ZnSiP2 (Pna21) by DFT (r2SCAN) => median energy of the optical transitions 4.836 eV
CsTiSe2 (C2/c) by hybrid DFT (HSE06) => net moment 0.25 μB per atom
tetragonal TaFeLaBaO6 (No. 82) by MACE-MPA-0 (machine-learned potential) => volume 14.0 Å³ per atom
tetragonal Mn8CrVHf6 (No. 139), using the Ti6VCrMn8 cell parameters by PBEsol+DMFT => largest lasting moment of a d shell in the paramagnet 0.284 μB, largest instantaneous moment of a d shell 1.947 μB, mass enhancement of the quasiparticles 1.311
HfCo4Ge6 (I-42m), +0.5% uniaxial strain along [110] by vdW-DF2 => calculated band gap 0.00 eV
orthorhombic CO2 (No. 60), P = 2 GPa by r²SCAN+D3(BJ)-ATM => volume 12.4 Å³ per atom [experiment: CO2 (Pa-3) at ambient pressure: volume 14.82 Å³/atom (150 K, diffraction)]
Sr2ZrTiN4 (P4mm) by DFT (r2SCAN) => hole mass (harmonic mean over directions) 0.571 m_e
epsilon-Ti2N (No. 136), (100) biaxial strain, ε = -2.4% by DFT (r2SCAN) (remark: doubtful: the average over energy may be far from the value at the Fermi level itself, and can even change the other way) => density of states within about 0.2 eV of the Fermi level 0.442 states/eV per atom
Fr2NaLiTe2 (P-4m2) by SOGGA11-X => calculated smallest direct gap 4.135 eV
Na2HfF6 (P-31m) by hybrid DFT (HSE06) => calculated smallest direct gap 9.724 eV
tetragonal Ni8AuPdV2 (No. 115) by WC => density of states within about 0.4 eV of the Fermi level 1.034 states/eV per atom
ZrVS2Se2 (P-6m2), on the lattice of MoVS2Se2 by r²SCAN+D3(BJ) => density of states within about 0.2 eV of the Fermi level 0.404 states/eV per atom, spin polarisation near the Fermi level -25.82 %, largest spin moment on one atom 0.969 μB
hexagonal ordered Hf0.5Zr0.5 (No. 187) by DFT (PBEsol) (remark: without LO-TO splitting) => top optical phonon 135 cm⁻¹
trigonal PdCsO6Br (No. 149), (11-20) biaxial strain, ε = +2.25% by DFT (PBEsol) => volume 16.9 Å³ per atom
monoclinic XeC2O4F2 (No. 12), (100) biaxial strain, ε = -1.5% by HSE06+D3(BJ) (remark: doubtful) => hole mass (harmonic mean over directions) 6.147 m_e
cubic ordered Sr0.75Ca0.25O (No. 221) by hybrid DFT (HSE06) => calculated smallest direct gap 4.862 eV, hole mass (harmonic mean over directions) 0.880 m_e
trigonal Sn2VHfS8 (No. 156) by MVS => density of states within about 0.4 eV of the Fermi level 0.239 states/eV per atom, spin polarisation near the Fermi level 84.99 %, largest spin moment on one atom 1.274 μB
Pb3Cd2S5 (R3m) by EV93 => calculated band gap 1.54 eV
cubic NbKN2 (No. 227) by PET-MAD-S 1.6+D3(BJ) (machine-learned potential) => shear modulus (Hill average) 26.21 GPa, Young's modulus (Hill average) 72.18 GPa, elastic constant C11 114.8 GPa, elastic constant C12 89.08 GPa, elastic constant C44 42.06 GPa, Poisson's ratio (Hill average) 0.377
Pb8S5SeTe2 (P2/m), +1.5% uniaxial strain along [001] by hybrid DFT (HSE06) => longest distance from S to its first shell of neighbours 3.075 Å, mean transverse strain -0.461 %
trigonal HfWS2Te2 (No. 164) by EV93 => calculated band gap 0.00 eV
MgGeO3 (P4mm) by MACE-MPA-0+D3(BJ) (machine-learned potential) => volume 11.2 Å³ per atom [experiment: MgGeO3 (C2/c): volume 10.88 Å³/atom (293 K, diffraction)]
monoclinic Cu2MnSc8 (No. 12) by DFT (PBEsol) => volume 19.3 Å³ per atom
rhombohedral In3Se4 (No. 166), P = 1 GPa by HSE06+D3(BJ) => calculated band gap 0.00 eV [experiment: In3Se4 (phase not stated): optical gap 0.55 eV (approximate, self-doped n-type)]
trigonal In2CoNi2 (No. 156) by DFT (PBEsol) => net moment 0.28 μB per atom
tetragonal Au3CuZr2 (No. 99) by mBEEF => calculated band gap 0.00 eV
hexagonal Ag3Cu3La2Sr (No. 189) by LAK => density of states within about 0.2 eV of the Fermi level 0.627 states/eV per atom
tetragonal Sn2PbSrO6 (No. 121), under biaxial strain of +3% in the (100) plane, other dimensions fixed by DFT (r2SCAN) => onset of strong absorption (10 per μm) 3.606 eV, reflectance at 589 nm 16.32 %, refractive index at 589 nm 2.356, extinction coefficient at 589 nm 0.003, refractive index at 193 nm 2.164, extinction coefficient at 193 nm 1.219
LiVPb2O6 (R3) by DFT-LDA (remark: doubtful: it includes the strain energy of another functional's geometry) => energy of formation -1.94 eV per atom
Ba2SrPbS4 (P2/m), on the lattice of Ba2SrCaS4 by DFT (PBEsol) (remark: doubtful) => hole mass (harmonic mean over directions) 0.523 m_e
NaNdO2 (R-3m), at 3 GPa by DFT (PBEsol) => change in volume -3.789 %
monoclinic VAlO3 (No. 12), UUD spin structure by DFT (PBEsol) => net moment 0.13 μB per atom